Calculated properties

At the PET-OMat-S+D3(BJ) (machine-learned potential) level, LiYPtSi (F4̄3m, No. 216) (remark: without LO-TO splitting) shows an ω_max(Γ) of 360 cm⁻¹. At the PBEsol level, CoNiAl2 (Pmc21) (remark: without LO-TO splitting) shows an ω_max(Γ) of 430 cm⁻¹. At the r2SCAN level, Al₂SSe₂ (Cc, No. 9) (-2% equibiaxial strain in (010)) (remark: without LO-TO splitting) shows an ω_max(Γ) of 495 cm⁻¹. At the vdW-DF2 level, L12 Pt₃Pb (Pm3̄m, No. 221) (remark: without LO-TO splitting) shows an ω_max(Γ) of 120 cm⁻¹. At the r2SCAN level, Mg2Zn3STe4 (R3m) (+1.5% biaxial strain in the (11-20) plane, other dimensions held) (remark: without LO-TO splitting) shows an ω_max(Γ) of 345 cm⁻¹. At the PET-MAD-S 1.6 (machine-learned potential) level, YZrPd₂ (Amm2, No. 38) (remark: without LO-TO splitting) shows an ω_max(Γ) of 184 cm⁻¹. According to PBEsol, Ca₂ZnAsSb (Cmc2₁, No. 36) (remark: without LO-TO splitting) has an ω_max(Γ) of 235 cm⁻¹. According to PBEsol, cadmium(II) sulfide (P4₂/mnm, No. 136) (remark: without LO-TO splitting) has an ω_max(Γ) of 312 cm⁻¹. In experiments on CdS (F-43m), the highest zone-centre phonon is 246 cm⁻¹ (film, 4.1 nm, 100 K, in situ resonant Raman). According to PBEsol, Cd₄HgSSe₄ (R3m, No. 160) (+1.6% equibiaxial strain in (0001)) (remark: without LO-TO splitting) has an ω_max(Γ) of 266 cm⁻¹. According to r2SCAN, Rb₂Na₂ZrS₃Se (P1, No. 1) (in the unit cell of Cs₂Na₂ZrS₃Se) (remark: without LO-TO splitting) has an ω_max(Γ) of 377 cm⁻¹. According to r2SCAN, Ga₃Al₂PSb₄ (R3m, No. 160) (remark: without LO-TO splitting) has an ω_max(Γ) of 349 cm⁻¹. According to SevenNet-l3i5 (machine-learned potential), VTiCN (R3̄m, No. 166) (remark: without LO-TO splitting) has an ω_max(Γ) of 673 cm⁻¹. According to r2SCAN, Nb₂Ru (P3̄m1, No. 164) (under 2 GPa pressure) (remark: without LO-TO splitting) has an ω_max(Γ) of 250 cm⁻¹. At the PET-OMat-S (machine-learned potential) level, ordered Mo₀.₇₅W₀.₂₅N (P6̄m2, No. 187) (uniaxially strained by +1.6% along [112̄0]) (remark: without LO-TO splitting) shows an ω_max(Γ) of 593 cm⁻¹. According to MACE-MPA-0 (machine-learned potential), SrCu₃O₄ (Cmmm, No. 65) (uniaxially strained by -0.5% along [010]) (remark: without LO-TO splitting) has an ω_max(Γ) of 514 cm⁻¹. According to PBEsol, dihafnium nitride (R3̄m, No. 166) (remark: without LO-TO splitting) has an ω_max(Γ) of 564 cm⁻¹. According to PET-MAD-S 1.6 (machine-learned potential), NbPS (Immm, No. 71) (remark: without LO-TO splitting) has an ω_max(Γ) of 357 cm⁻¹. At the PBEsol level, ZnSnP2 (P-4m2) (remark: without LO-TO splitting) shows an ω_max(Γ) of 330 cm⁻¹. According to rev-vdW-DF2, cinnabar (mercuric sulfide) (+2% equibiaxial strain in (0001)) (remark: without LO-TO splitting) has an ω_max(Γ) of 325 cm⁻¹. Measurements on unstrained HgS (cinnabar, P3121) find a highest zone-centre phonon of 347.6 cm⁻¹ (powder, Raman spectroscopy). According to PBEsol, YSc₂N (R3̄m, No. 166) (remark: without LO-TO splitting) has an ω_max(Γ) of 442 cm⁻¹. According to HSE06, TiZrTa₂Si₂ (I4mm, No. 107) (remark: without LO-TO splitting) has an ω_max(Γ) of 402 cm⁻¹. According to HSE06, Ti₆O (P3̄1m, No. 162) (remark: without LO-TO splitting) has an ω_max(Γ) of 511 cm⁻¹. At the MACE-MPA-0 (machine-learned potential) level, Sn4SiGe5 (Imm2) (-2% biaxial strain in the (010) plane) (remark: without LO-TO splitting) shows an ω_max(Γ) of 281 cm⁻¹. At the r2SCAN level, cubic indium(III) nitride (+1.6% equibiaxial strain in (001)) (remark: without LO-TO splitting) shows an ω_max(Γ) of 456 cm⁻¹. In experiments on InN (F-43m), the highest zone-centre phonon is 457 cm⁻¹ (film, Raman scattering).